DFT results

compound & space group & observed & theory & result \\
\hline
indium tantalum fluoride (In3TaF6) & P-31m & - & r2SCAN+rVV10 & ρ 5.51 g/cm^3; E_hull (compound itself excluded from the hull) 115 meV/atom; cohesive energy of the solid 4.56 eV/atom; N(E_F) 0.16 per eV per atom \\
γ-TeO2 & - & TeO2 (alpha, tetragonal paratellurite, P41212): electronic permittivity 5.38 (single crystal, along c, 300 K, FT-IR reflectance) & DFT-r2SCAN & high-frequency dielectric constant 4.56; minimum optical phonon frequency at q = 0 54 cm-1; top of the phonon spectrum at Γ with the LO–TO correction applied 818 cm-1; average frequency of the IR-active modes 132 cm-1 \\